Simulation summary

DFT-HSE06 predicts that HgNa2Se2 in No. 139 has a calculated lowest direct bandgap of 2.307 eV.

DFT-PBEsol predicts that Cu6La2Sr in No. 191 has a formation energy from the elements of -0.10 eV atom⁻¹.

DFT-PBEsol predicts that the (100) facet of Ga2BAs3 in No. 119 (9.4-Å-thick slab) has a γ_surf of 0.73 J m⁻².

SOGGA predicts that the (110) facet of CuAg2Mg in No. 225 (11.1-Å-thick slab) has an electron work function of 4.27 eV.

DFT-HSE06 gives the (110) surface of RhPdZnGa in P4mm (6.4 Å film) an electron work function of 4.59 eV.

DFT (LDA) predicts that Si substituting for Sb (site 3 of 6) in InGa2Sb3 in P3m1 (1 in 18) has a calculated gap between the highest occupied and lowest unoccupied levels of 0.000 eV.

In experiments on UO3 (P-3m1), the band gap is 2.26 eV (film, UV-vis spectroscopy). DD-r2SCANH gives neutral H_{i} in α-uranyl oxide in No. 164 (36-atom simulation cell) a calculated largest gap near E_F of 1.962 eV, a calculated gap between the highest occupied and lowest unoccupied levels of 0.836 eV, a net spin magnetisation per cell of 1 μB and a maximum local spin moment of 0.889 μB.

HSEsol+SOC predicts that Mo2NbTa in No. 123 has a D(E) averaged from about 0.2 eV below to about 0.2 eV above E_F of 0.505 states/eV per atom and an average band velocity magnitude at E_F of 8.462 10⁵ m/s.

HISS gives Al2C in No. 194 a D(E) averaged from about 0.4 eV below to about 0.4 eV above E_F of 0.011 states/eV per atom.

DFT (LDA) predicts that neutral V_{Zr} (site 2 of 2) in AlCuZr in No. 187 (36-atom supercell, referenced to the pure elements) (remark: doubtful: it includes the strain energy of another functional's geometry) has an E_form of 3.48 eV.

EAM (force field) gives Mo2W3Ta in No. 123 a C44 of 128.2 GPa, a polycrystalline Poisson's ratio ν (Hill average) of 0.295, a v_L (polycrystal) of 5.224 km/s, a transverse wave speed c_T in a polycrystalline solid of 2.817 km/s and a Debye temperature from elastic constants of 370.5 K.

r2SCAN+D4 gives a sheet of In4S2Se3Te in Pm (2 layers) (remark: doubtful) an electron affinity χ of 5.93 eV.

r2SCAN+rVV10 gives the (110) surface of Hf3Au5 in P4/mmm (4.9 Å film) (remark: doubtful: it includes the strain energy of another functional's geometry) a γ_surf of 1.59 J m⁻².

DFT-r2SCAN predicts that the (10-10) surface of KRhTe2 in P-3m1 (10.6 Å film) has an electron affinity χ of 3.95 eV.

HISS gives Al3BP3As in No. 25 a calculated largest gap near E_F of 1.656 eV and a calculated gap between the highest occupied and lowest unoccupied levels of 1.656 eV.

DFT-PBEsol predicts that the (001) surface of Zr8CN2 in C2/m (9.7 Å film) has an electron work function of 4.01 eV.

r2SCAN+SOC gives the (100) facet of PdNb2Si2 in No. 127 (12.8-Å-thick slab) a D(E) averaged from about 0.2 eV below to about 0.2 eV above E_F of 0.662 states/eV per atom.

Experimentally, Zn2MgO3 (alloy, P63mc) has a band gap of 3.99 eV (film, optical transmission). DFT-HSE06 predicts that the (010) facet of Zn2MgO3 in No. 9 (4.8-Å-thick slab) has a calculated band-gap energy of 3.43 eV.

r2SCAN+SOC gives a neutral Cu-on-Al antisite (14-fold site) in IrCuAl2 in Cmme (32-atom cell) a D(E) averaged from about 0.4 eV below to about 0.4 eV above E_F of 0.183 states/eV per atom.

DFT-PBEsol predicts that neutral V_{Cd} (site 4 of 5) in ZnCd5S6 in No. 6 (24-atom supercell, referenced to the pure elements) (remark: doubtful) has an E_form of 3.94 eV.

DFT-HSE06 predicts that Zn3MgSe2TeS in No. 8 has a formation energy from the elements of -0.92 eV atom⁻¹.

DFT-HSE06 predicts that neutral V_{Pt} (6-fold site) in Pt7Rh2La3 in No. 12 (36-atom simulation cell) has a D(E) averaged from about 0.4 eV below to about 0.4 eV above E_F of 0.528 states/eV per atom.

r2SCAN+SOC gives AuMgBa2 in No. 160 a D(E) averaged from about 0.4 eV below to about 0.4 eV above E_F of 0.928 states/eV per atom.

DFT-PBEsol predicts that P_{N} (site 2 of 2) in Ti3Hf2N4 in No. 164 (sublattice concentration 1/16) has a substitution energy of 3.55 eV.

Experimentally, CaH2 (Pnma) has a volume of 12.23 Å³/atom (293 K, diffraction). PBEsol+D3 predicts that calcium dihydride in No. 225 has an atomic volume of 12.6 Å³/atom.

DFT-PBEsol predicts that ZnRh2Mo in No. 123 has a K_0 of 238 GPa.

DFT-r2SCAN gives Au_{Ta} in L12 Co3Ta (sublattice concentration 1/8) a length of lattice vector a of 3.627 Å, an average distance from the dopant site to its 12 nearest neighbors of 2.554 Å and a change in cell volume per atom of 2.277 %.

DFT-HSE06 predicts that the (100) facet of CuPtZr4 in No. 97 (10.0-Å-thick slab) has a D(E) averaged from about 0.2 eV below to about 0.2 eV above E_F of 0.940 states/eV per atom.

DFT-HSE06 gives InGeI3 in No. 63 a calculated largest gap near E_F of 2.138 eV and a calculated gap between the highest occupied and lowest unoccupied levels of 2.138 eV.

LAK predicts that a neutral Rh-on-Pt antisite in Mg5Rh2Pt in Pbam (32-atom cell, from the pure elements) (remark: doubtful: it includes the strain energy of another functional's geometry) has an E_form of 0.79 eV.

DFT-HSE06 gives the (100) surface of NbCoGe in Pnma (9.4 Å film) an electron work function of 4.72 eV.

DFT-r2SCAN gives the (010) facet of SnPb4Se2Te3 in No. 44 (12.6-Å-thick slab) (remark: doubtful: the k-points may have missed a band edge, or a crossing of bands) an electron affinity χ of 3.31 eV.